compound, space group, case, functional, calculated smallest direct gap [eV], experiment
ZrO2, Pca21, -0.5% biaxial strain in the (010) plane, DSH, 6.656, "unstrained ZrO2 (monoclinic, P21/c): smallest direct gap 5.3 eV (electron energy loss spectroscopy)"